Simulation summary

| compound | space group | system | functional | remark | highest-frequency Γ mode without LO–TO splitting [cm⁻¹] | measured |
|---|---|---|---|---|---|---|
| InB5N3P3 | Amm2 | - | PET-OMat-S+D3(BJ) (machine-learned potential) | without LO-TO splitting | 1617 | - |
| MgSnCSe | R3m | - | DFT (PBEsol) | without LO-TO splitting | 641 | - |
| t-O2Zr | - | -2.4% uniaxial strain along [001] | DFT (PBEsol) | without LO-TO splitting | 671 | unstrained O2Zr (tetragonal, P42/nmc): highest zone-centre phonon 648 cm⁻¹ (powder, Raman spectroscopy) |
| Cu3SSe3Zn | Pm | - | PET-OMat-S (machine-learned potential) | without LO-TO splitting | 294 | - |
| Al2Ga3InN6 | P31m | - | PET-OMat-S (machine-learned potential) | without LO-TO splitting | 722 | - |
| Ag2MnO8V3 | R3m | - | SevenNet-0 (machine-learned potential) | not the ground state; without LO-TO splitting | 588 | - |
| full-Heusler Fe2SnTi | - | -2.4% biaxial strain in the (001) plane, other dimensions held | DFT (PBEsol) | without LO-TO splitting | 301 | - |
| TaS2 | - | sheet, +3% biaxial strain in its plane | DFT-LDA | without LO-TO splitting | 363 | - |
| reidite (O4SiZr) | I41/a | +1% biaxial strain in the (100) plane | DFT (PBEsol) | without LO-TO splitting | 869 | unstrained O4SiZr (I41/a): highest zone-centre phonon 887 cm⁻¹ (298 K, Raman) |
| ClHfN | R-3m | - | PBE+D3(BJ) | without LO-TO splitting | 620 | highest zone-centre phonon 633 cm⁻¹ (Raman spectroscopy) |
| CeB6 | Pm-3m | +1% uniaxial strain along [111], other dimensions held | SevenNet-l3i5 (machine-learned potential) | without LO-TO splitting | 1345 | unstrained CeB6 (Pm-3m): highest zone-centre phonon 1271 cm⁻¹ (single crystal, 300 K, Raman scattering) |
| Pt2Si2Th | P4/nmm | -3% biaxial strain in the (001) plane, other dimensions held | CHGNet 0.3.0 (machine-learned potential) | without LO-TO splitting | 336 | - |
| zircon-type AsO4Y | I41/amd | - | DFT (PBE) | without LO-TO splitting | 837 | highest zone-centre phonon 896 cm⁻¹ (Raman) |
| rock-salt ScAs | Fm-3m | -1% biaxial strain in the (001) plane | PET-OMat-S (machine-learned potential) | without LO-TO splitting | 233 | - |
| CsNa5S6 | Amm2 | - | PET-MAD-S 1.6 (machine-learned potential) | without LO-TO splitting | 483 | - |
| MgO3Si | C2/m | +2.25% uniaxial strain along [010] | r2SCAN+D3(BJ)-ATM | without LO-TO splitting | 1049 | unstrained MgO3Si (R-3): highest zone-centre phonon 802 cm⁻¹ (powder, 293 K, Raman spectroscopy) |
| CGePb2 | P-4m2 | - | PET-OMAD-S (machine-learned potential) | without LO-TO splitting | 444 | - |
| Ge3N4 | P31c | - | DFT (PBEsol) | without LO-TO splitting | 876 | Ge3N4 (Fd-3m): highest zone-centre phonon 854 cm⁻¹ (polycrystal, Raman) |
| wurtzite BN | - | -1.2% biaxial strain in the (0001) plane | non-SCC DFTB (tight binding) | without LO-TO splitting | 982 | unstrained BN (hexagonal, AA' stacking, P63/mmc): highest zone-centre phonon 1367 cm⁻¹ (infrared spectroscopy) |
| rock salt PbS | - | +2.25% biaxial strain in the (001) plane | DFT-LDA | without LO-TO splitting | 87 | unstrained PbS (Fm-3m): highest zone-centre phonon 65 cm⁻¹ (at 300 K) |
| Bi2CaMg2 | P-3m1 | - | RPBE | without LO-TO splitting | 230 | - |
| alpha-As | - | -1.2% uniaxial strain along [1-100] | SevenNet-l3i5+D3(BJ) (machine-learned potential) | without LO-TO splitting | 238 | unstrained As (R-3m): highest zone-centre phonon 257 cm⁻¹ (A1g mode, crystalline As, Raman spectroscopy) |
| Mg3S2Se | P3m1 | - | DFT (PBEsol) | without LO-TO splitting | 392 | - |
| vacancy-ordered double perovskite Cs2I6Pd | - | - | DFT (PBEsol) | without LO-TO splitting | 201 | - |
| AsCs2CuI6 | Fm-3m | - | SevenNet-0 (machine-learned potential) | without LO-TO splitting | 119 | - |
| Hf3N4 | Fd-3m | - | DFT (PBE) | without LO-TO splitting | 797 | - |
| In2N4ScY | Pmmm | +2% uniaxial strain along [001] | PET-MAD-S 1.6 (machine-learned potential) | without LO-TO splitting | 568 | - |
| ordered InP0.5As0.25Sb0.25 | R3m | - | GFN1-xTB (tight binding) | without LO-TO splitting | 330 | - |
| Cu3Au-type MnNi3 | - | - | PET-OMat-S (machine-learned potential) | without LO-TO splitting | 287 | - |
| AsNbO4 | P-4m2 | - | MACE-MPA-0 (machine-learned potential) | without LO-TO splitting | 510 | - |
| α-AlH6Li3 | - | +2% uniaxial strain along [0001] | DFT (PBEsol) | without LO-TO splitting | 1607 | unstrained AlH6Li3 (R-3): highest zone-centre phonon 1604 cm⁻¹ (Raman) |
| cubic Ag2O | Pn-3m | - | DFT (PBE) | without LO-TO splitting | 514 | highest zone-centre phonon 540 cm⁻¹ (powder, 300 K, far-infrared absorption) |